Calculated properties

HSEsol gives SrCuZnGaS4 (P31) a calculated bandgap energy of 2.9 eV.
r²SCANh gives Cu12Hg5BeIn12S30 (P1) a calculated bandgap energy of 0.8 eV.
DFT-HSE06 gives Bi8GeV7O32 (P1) a calculated bandgap energy of 1.3 eV.
DFT-HSE06 gives rock-salt InN (Fm-3m) a calculated bandgap energy of 1.0 eV. Experiment gives InN (P63mc) a band gap of 0.71 eV (10 K).
HSE06+D3 gives PtS2 (P-3m1) a calculated bandgap energy of 0.7 eV. Measurements on it find a band gap of 0.95 eV (layer-type structure).
HSE06 with spin-orbit coupling gives NaAlSi2C3 (P42/mmc) a calculated bandgap energy of 1.5 eV.
DFT-HSE06 gives LiBeAl3Si33C36 (Cm) a calculated bandgap energy of 3.0 eV.
GW (G₀W₀@r²SCAN) predicts that Mg16NiTi15O48 (R3) has a calculated bandgap energy of 3.1 eV.